* KCr5Te4Se4 in No. 12: r2SCAN meta-GGA volume 24 Å³/atom
* Lu2Fe3Al in No. 194: r2SCAN meta-GGA formation energy -0.2 eV/atom
* Zn2WTe2Cl4 in No. 160: HSE06 hybrid DFT calculated least direct gap 1.49 eV
* Pb2Ac2O7 in Fd-3m: r2SCAN meta-GGA volume 16 Å³/atom
* RbIn2NbSe6 in P1: r²SCAN+rVV10 density 4.75 g/cm³, energy above competing phases 90 meV/atom, cohesive energy 3.75 eV/atom
* La4ThP3S2 in I4/mmm: PBEsol, at 300 K with vibrations volume at 300 K with vibrations by PBEsol 25.49 Å³ per atom
* Na2CdIrO4 in No. 12: HSE06 hybrid DFT calculated least direct gap 1.34 eV
* LiCo2H2 in No. 164, double counting: fixed, kelvin: 600: PBEsol+DMFT at 600 K with a fixed double counting, paramagnetic paramagnet's gap by DMFT 0.0 eV, mass enhancement by DMFT 1.8, electronic heat capacity coefficient γ by DMFT, per formula unit 35.3 mJ/(mol K²), paramagnet's largest lasting local moment along one axis by DMFT 0.4 μB, largest instantaneous local moment along one axis by DMFT 1.47 μB
* Na2PdH4 in P4/mmm: DD-r²SCANH with spin-orbit coupling excess of the least direct gap over the band gap by DD-r2SCANH 0.48 eV
* RbCrMo2O8 in No. 147: r²SCAN+rVV10 bulk modulus 20 GPa
* cesium tin iodide in No. 148: HSE06 hybrid DFT volume 56 Å³/atom [measured: CsSnI3 (Pnma): volume 43.59 Å³/atom (300 K, diffraction)]
* Cu2GaBS4 in Pmn21: HSE06 hybrid DFT calculated least direct gap 2.15 eV
* Sc2SnF8 in No. 63: r²SCAN+rVV10 shear modulus 18 GPa, Young's modulus 51 GPa
* scandium zirconate in No. 146: DFT (PBE) volume 12 Å³/atom
* Zr2NiP2 in No. 194: r2SCAN meta-GGA volume 16 Å³/atom
* LaCoSi in No. 129: r2SCAN meta-GGA bulk modulus 48 GPa